DFT results

Q: What does r²SCAN give for NbIrAgPt in Pmmm, no. 47?
A: The D(E) averaged from about 0.2 eV below to about 0.2 eV above E_F is 0.952 states/eV per atom, the mean Fermi speed is 3.177 10⁵ m/s, the intraband plasma frequency ω_p (isotropic average) is 4.767 eV and the product of resistivity and electron mean free path, averaged over directions is 8.683 10⁻¹⁶ Ω m².

Q: What does r²SCAN+rVV10 give for Mg4LaY in F-43m, no. 216 (-3% (110) biaxial strain)?
A: The D(E) averaged from about 0.2 eV below to about 0.2 eV above E_F is 0.882 states/eV per atom.

Q: What does rev-vdW-DF2 give for NiPt in R-3m, no. 166 (+1.5% (10-10) biaxial strain)?
A: The D(E) averaged from about 0.2 eV below to about 0.2 eV above E_F is 1.541 states/eV per atom, the mean Fermi speed is 3.187 10⁵ m/s, the DOS spin polarization near E_F is -65.66 % and the largest atomic spin magnetic moment is 0.760 Bohr magnetons.
In the lab, unstrained Ni0.5Pt0.5 (alloy, Fm-3m) shows an ordered moment of 0.28 μB (for Ni, magnetic diffuse neutron scattering).

Q: What does LDA give for LaTi2PdAu in I4mm, no. 107?
A: The D(E) averaged from about 0.2 eV below to about 0.2 eV above E_F is 1.321 states/eV per atom.

Q: What does PBEsol give for YSc2Al6 in P6/mmm?
A: The D(E) averaged from about 0.2 eV below to about 0.2 eV above E_F is 0.396 states/eV per atom, the modulus of rigidity (Hill average) is 67.88 GPa, the Young's modulus E in the Hill approximation is 160.5 GPa, the elastic constant C11 is 189.3 GPa, the elastic constant C12 is 50.11 GPa and the elastic constant C13 is 43.59 GPa.

Task: estimate the rVV10 result for Sn2Se3 (tin sesquiselenide) in R-3m, no. 166.
Answer: D(E) averaged from about 0.2 eV below to about 0.2 eV above E_F 0.477 states/eV per atom, modulus of rigidity (Hill average) 8.71 GPa, Young's modulus E in the Hill approximation 24.36 GPa, elastic constant C11 71.15 GPa, elastic constant C12 32.94 GPa and elastic constant C13 28.77 GPa

Q: What does LDA give for ZnNiH3 in Pm-3m, no. 221?
A: The D(E) averaged from about 0.2 eV below to about 0.2 eV above E_F is 0.289 states/eV per atom.

Q: What does r²SCAN give for LaYZn2In2 in P-3m1?
A: The D(E) averaged from about 0.2 eV below to about 0.2 eV above E_F is 0.521 states/eV per atom, the modulus of rigidity (Hill average) is 44.76 GPa, the Young's modulus E in the Hill approximation is 109.1 GPa, the elastic constant C11 is 139.4 GPa, the elastic constant C12 is 40.32 GPa and the elastic constant C13 is 39.08 GPa.

Task: estimate the WC result for half-Heusler MgPtSb.
Answer: D(E) averaged from about 0.2 eV below to about 0.2 eV above E_F 0.420 states/eV per atom and mean Fermi speed 7.899 10⁵ m/s

Task: estimate the r²SCAN result for CrB-type yttrium monosilicide.
Answer: D(E) averaged from about 0.2 eV below to about 0.2 eV above E_F 0.479 states/eV per atom, mean Fermi speed 4.640 10⁵ m/s, intraband plasma frequency ω_p (isotropic average) 3.793 eV and product of resistivity and electron mean free path, averaged over directions 17.67 10⁻¹⁶ Ω m²

Q: What does HSE06 give for V3MoRu2 in P4/mmm, no. 123?
A: The D(E) averaged from about 0.2 eV below to about 0.2 eV above E_F is 0.657 states/eV per atom.

Q: What does LDA give for Ni2GaSi in P4/mmm, no. 123?
A: The D(E) averaged from about 0.2 eV below to about 0.2 eV above E_F is 0.232 states/eV per atom and the mean Fermi speed is 7.892 10⁵ m/s.

Task: estimate the PBEsol result for Nb3C in Cmcm.
Answer: D(E) averaged from about 0.2 eV below to about 0.2 eV above E_F 0.481 states/eV per atom, modulus of rigidity (Hill average) 106.9 GPa, Young's modulus E in the Hill approximation 277.7 GPa, ν_VRH 0.298, longitudinal wave velocity of the polycrystalline aggregate 6.597 km s⁻¹ and transverse wave speed c_T in a polycrystalline solid 3.535 km s⁻¹

Task: estimate the WC result for Ti4AlN2S in P-6m2, no. 187 (at the lattice parameters of Ti4AlC2S).
Answer: D(E) averaged from about 0.2 eV below to about 0.2 eV above E_F 0.541 states/eV per atom

Task: estimate the PBEsol result for LaScNi2Al4 in Amm2, no. 38.
Answer: D(E) averaged from about 0.2 eV below to about 0.2 eV above E_F 0.620 states/eV per atom, modulus of rigidity (Hill average) 42.99 GPa, Young's modulus E in the Hill approximation 111.3 GPa, ν_VRH 0.294, longitudinal wave velocity of the polycrystalline aggregate 5.468 km s⁻¹ and transverse wave speed c_T in a polycrystalline solid 2.953 km s⁻¹

Q: What does BEEF-vdW give for HfZrTiTeSe5 in P1, no. 1?
A: The D(E) averaged from about 0.2 eV below to about 0.2 eV above E_F is 0.146 states/eV per atom.